First-principles data

## AcIrBeN (P4/nmm, tetragonal)
DFT (r2SCAN) results
free-carrier plasma frequency: 4.98 eV
square root of the mean-square Fermi velocity: 7.61 ×10⁵ m/s
λ × ρ0: 16.7 ×10⁻¹⁶ Ω m²
lowest plasma frequency ωp: 1.02 eV
largest intraband plasma frequency: 6.06 eV
ρ × λ (best axis): 11.4 ×10⁻¹⁶ Ω m²

## RaPoO3 (P21/m, monoclinic)
hybrid DFT (HSE06) results
calculated band-gap energy: 2.88 eV

## Co(VO)2(PO4)2·4H2O (P-1, triclinic)
r2SCAN+U results
atomic volume: 9.7 Å³/atom
measured: V2CoP2H8O14 (I4/m): volume 9.71 Å³/atom (293 K, diffraction)

## NaBiMoReO8 (I-4, tetragonal)
r2SCAN+U results
ab-plane effective electron mass: 3.9 m₀
electron effective mass along the c axis: 7.5 m₀

## CdSnBr4 (C2/m, monoclinic)
hybrid DFT (HSE06) results
calculated band-gap energy: 2.96 eV

## Mg3Ni2Ir3B (P-62m, hexagonal)
DFT (r2SCAN) results
N(EF) with SOC: 0.61 per eV per atom
SOC-corrected cohesive energy: 4.69 eV per atom

## ZrTi3C2S2 (P3m1, trigonal)
DFT (r2SCAN) results
absorptive part of the interband relative permittivity at 3 eV: 9.4
absorptive part of the interband relative permittivity at 5 eV: 12

## LaCo2SnN (Cmcm, orthorhombic)
DFT (r2SCAN) results
N(EF) with SOC: 0.40 per eV per atom

## Ba4MgSn3O12 (Im-3m)
DFT (r2SCAN) results
density of electronic states at εF: 0.51 per eV per atom

## Li2BaZrS4 (I-42m, tetragonal)
hybrid DFT (HSE06) results
calculated lowest direct bandgap: 3.81 eV
calculated Eg (with SOC): 3.60 eV

## AuSiP (R3m, rhombohedral)
GW (G₀W₀@r2SCAN) results
calculated lowest direct bandgap: 1.77 eV
Z(VBM): 0.78
quasiparticle residue at the bottom of the conduction band: 0.80
calculated Eg (with SOC): 1.40 eV
calculated smallest direct gap including spin–orbit coupling (SOC): 1.55 eV

## NbVCo (Imma, orthorhombic)
DFT (r2SCAN) results
density of electronic states at εF: 0.96 per eV per atom

## Na2TlBiI6 (R3, rhombohedral)
r2SCAN+rVV10 results
average net Bader charge per Na atom: 0.87 e
average net Bader charge per Tl atom: 0.60 e
average net Bader charge per Bi atom: 1.22 e
average net Bader charge per I atom: -0.59 e

## La2YMgCo (P4/mmm, tetragonal)
DFT (r2SCAN) results
shortest La–Co bond length: 2.60 angstrom
shortest Y–Co bond length: 2.80 angstrom
shortest Y–Mg bond length: 3.67 angstrom

## Pt3Cu8 (C2/m, monoclinic)
DFT (r2SCAN) results
absorptive part of the interband relative permittivity at 3 eV: 11
absorptive part of the interband relative permittivity at 5 eV: 4.8

## Ca4Ga2Al (R-3m)
DFT (r2SCAN) results
shortest Ca–Ga bond length: 3.11 angstrom
shortest Ca–Al bond length: 3.18 angstrom

## La4W3N10 (I4/mmm, tetragonal)
DFT (r2SCAN) results
per-atom electron population of the occupied La(5d) states: 1.2
lanthanum 5d band centre (filled states only, Fermi level at zero): -3.05 eV
per-atom electron population of the occupied La(4f) states: 0.2
lanthanum 4f band centre (filled states only, Fermi level at zero): -1.78 eV
per-atom electron population of the occupied W(5d) states: 3.3
tungsten 5d band centre (filled states only, Fermi level at zero): -4.50 eV

## Lu7Te (Cmcm, orthorhombic)
DFT (r2SCAN) results
N(EF) with SOC: 1.02 per eV per atom

## C12H6O2S2 (P21/c, monoclinic)
r2SCAN+rVV10 results
single-crystal elastic constant C46: -1.6 GPa

## LaAu2Al (R-3m, rhombohedral)
DFT (r2SCAN) results
average net Bader charge per La atom: 1.69 e
average net Bader charge per Au atom: -1.63 e
average net Bader charge per Al atom: 1.58 e

## Sr2MnPaS6 (P21/c, monoclinic)
DFT (r2SCAN) results
Vzz(Sr): -2.53 ×10²¹ V/m²
ηQ(Sr): 0.34
magnitude of CQ(Sr): 18.6 MHz
highest ν_NQR(Sr): 3.07 MHz
Vzz(Mn): -2.49 ×10²¹ V/m²
ηQ(Mn): 0.33

## Ca4Al6O12Te (I-43m)
DFT (r2SCAN) results
∂Eg/∂p: 61.1 meV/GPa
calculated bandgap volume deformation potential αV: -5.73 eV
calculated dE_g^dir/d ln V: -5.70 eV
bulk modulus under hydrostatic loading: 93.8 GPa

## Mg2ZrRh (P4mm, tetragonal)
DFT (r2SCAN) results
per-atom electron population of the occupied Zr(4d) states: 3.2
zirconium 4d band centre (filled states only, Fermi level at zero): -2.16 eV
per-atom electron population of the occupied Rh(4d) states: 8.5
rhodium 4d band centre (filled states only, Fermi level at zero): -2.90 eV

## CaTi2O5 (Pmmn)
DFT (r2SCAN) results
hole effective mass along [010]: 1.5 m₀
a-axis hole mass mh,a: 5.3 m₀
effective hole mass along the crystallographic c axis: 16 m₀

## Sr2LaPd9 (P63/mmc, hexagonal)
DFT (r2SCAN) results
absorptive part of the interband relative permittivity at 3 eV: 12
absorptive part of the interband relative permittivity at 5 eV: 6.4

## TmAlS3 (Ama2, orthorhombic)
r2SCAN+rVV10 results
atomic volume: 24.6 Å³/atom

## LaCoNi (P-6m2)
DFT (r2SCAN) results
density of electronic states at εF: 0.15 per eV per atom

## Sc2Pd2Zn3 (C2/m)
DFT (r2SCAN) results
R(450 nm): 46 %
R(550 nm): 55 %
R(633 nm): 59 %
R(650 nm): 61 %

## NbPd2Zn3 (P4/mmm, tetragonal)
DFT (r2SCAN) results
free-carrier plasma frequency: 4.89 eV
square root of the mean-square Fermi velocity: 6.85 ×10⁵ m/s
λ × ρ0: 15.0 ×10⁻¹⁶ Ω m²
lowest plasma frequency ωp: 4.32 eV
largest intraband plasma frequency: 5.15 eV
ρ × λ (best axis): 13.2 ×10⁻¹⁶ Ω m²

## BaIr2Ge2 (I4/mmm)
DFT (r2SCAN) results
average net Bader charge per Ba atom: 1.32 e
average net Bader charge per Ir atom: -0.76 e
average net Bader charge per Ge atom: 0.10 e

## Bi2V3S6 (P63/mcm, hexagonal)
DFT (r2SCAN) results
remark: metallic, and in good metals electrons carry most of the heat
bulk modulus divided by modulus of rigidity: 2.11
longitudinal elastic wave velocity (vl): 4.10 km/s
vt: 2.21 km/s
average sound velocity: 2.46 km/s
Debye temperature (ΘD): 266 K
minimum phonon thermal conductivity: 0.62 W/(m K)

## thallium lead iodide (Cmcm, orthorhombic)
r2SCAN+rVV10 results
me*: 0.37 m₀